First-principles data

| Crystal | Space group | Case | Theory | Remark | Result | measured |
|---|---|---|---|---|---|---|
| rock-salt VN | Fm-3m, No. 225 | - | GGA-PBEsol | - | cell volume per atom 8.5 Å^3/atom | volume 8.77 Å³/atom (diffraction) |
| Mn2FeCo | Pmm2, No. 25 | - | GGA-PBE | doubtful | isotropic aggregate VS 4.299 km/s; Debye temperature from elastic constants 651.4 K | - |
| NiIn4 | Ccce, No. 68 | (001) biaxial strain, ε = -1% | GGA-PBE | - | a-axis length 6.199 angstrom; lattice constant b 12.07 angstrom; cell parameter along the c axis 6.203 angstrom; ρ_calc 7.409 g/cm³; avg. NN distance rNN 2.693 angstrom; shortest bond length from In to its first coordination sphere 2.693 angstrom | - |
| Na3CuI4 | R-3m | at 2 GPa | GGA-PBE | - | cell volume per atom 29.0 Å^3/atom | - |
| Sc2GaB3N6 | Cm, No. 8 | - | GGA-PBEsol | - | calculated bandgap energy 0.56 eV | - |
| Sr2ZrTiO6 | Pmm2, No. 25 | - | GGA-PBEsol | doubtful | hole conductivity effective mass (directional harmonic mean) 1.427 mₑ | - |
| CaPtZnGa | R3m | - | GGA-PBEsol | - | formation energy from the elements -0.62 eV per atom | - |
| fluorite CdF2 | - | - | GGA-PBE | without LO-TO splitting | ω_max(Γ) 286 cm-1 | highest zone-centre phonon 315 cm⁻¹ (300 K, Raman scattering) |
| CrO3 | Ama2 | - | PBE+D3(BJ) | - | cell volume per atom 14.6 Å^3/atom | volume 14.71 Å³/atom (diffraction) |
| stannite Cu2CdSnSe4 | I-42m | +3% uniaxial strain along [110], other dimensions held | HSE | - | calculated bandgap energy 0.53 eV | unstrained Cu2CdSnSe4 (tetragonal, I-42m): band gap 0.89 eV |
| body-centered cubic Pt | - | - | GGA-PBE | - | N(E) within ~0.2 eV of EF 1.005 states/eV per atom; average Fermi velocity 6.590 10⁵ m/s; energy relative to hcp 36.69 meV per atom | - |
| Cu2FeSiTe4 | Fmm2, No. 42 | (001) biaxial strain, ε = +0.8% | GGA-PBEsol | - | magnetization M 0.00 μB/atom | - |
| magnetite (Fe3O4) | - | - | GGA-PBE | doubtful: the average over energy may be far from the value at the Fermi level itself, and can even change the other way | near-EF spin polarization -74.42 % | - |
| ordered Si0.625Ge0.375 | P-43m, No. 215 | P = 1.5 GPa | PBE+D2 | - | cell volume per atom 20.3 Å^3/atom | - |
| ordered Ge0.5Si2.5N4 | Pm, No. 6 | uniaxial strain ε = -0.75% along [001] | GGA-PBE | - | cell volume per atom 10.9 Å^3/atom | - |
| ZnSiPSb | Pmm2 | - | GGA-PBEsol | - | N(E) within ~0.2 eV of EF 0.159 states/eV per atom; average Fermi velocity 3.212 10⁵ m/s | - |
| LaOH | Fddd, No. 70 | P = 3 GPa | GGA-PBE | - | cell volume per atom 17.0 Å^3/atom | - |
| ordered Sn0.5Si0.5O2 | P2, No. 3 | uniaxial strain ε = -1.5% along [010] | rigid-ion Morse (force field) | - | strain energy per atom 0.317 meV per atom; σ (uniaxial, tension positive) -0.418 GPa | - |
| marcasite-type RuSb2 | - | - | rev-vdW-DF2 | - | cell volume per atom 22.4 Å^3/atom | volume 21.05 Å³/atom (diffraction) |
| rutile VO2 | P42/mnm | - | WC | - | N(E) within ~0.2 eV of EF 0.513 states/eV per atom; near-EF spin polarization 92.57 %; max. atomic spin moment ms 0.824 Bohr magnetons | - |
| PbSbS2Br | C2/m | +2% uniaxial strain along [100] | WC | - | hole conductivity effective mass (directional harmonic mean) 0.926 mₑ; strain energy per atom 1.315 meV per atom; σ (uniaxial, tension positive) 0.765 GPa | - |
| HfSnS4 | - | two-dimensional (2D) nanosheet | HSE | - | calculated bandgap energy 1.18 eV | - |
| GaAlInP3 | P3m1 | - | WC | - | hole conductivity effective mass (directional harmonic mean) 0.247 mₑ | - |
| NbMoN2 | P-3m1, No. 164 | (11-20) biaxial strain, ε = +3% | GGA-PBE | - | N(E) within ~0.2 eV of EF 0.446 states/eV per atom; strain energy per atom 37.16 meV per atom; direction-averaged in-plane stress σip (positive for tension) 17.95 GPa | - |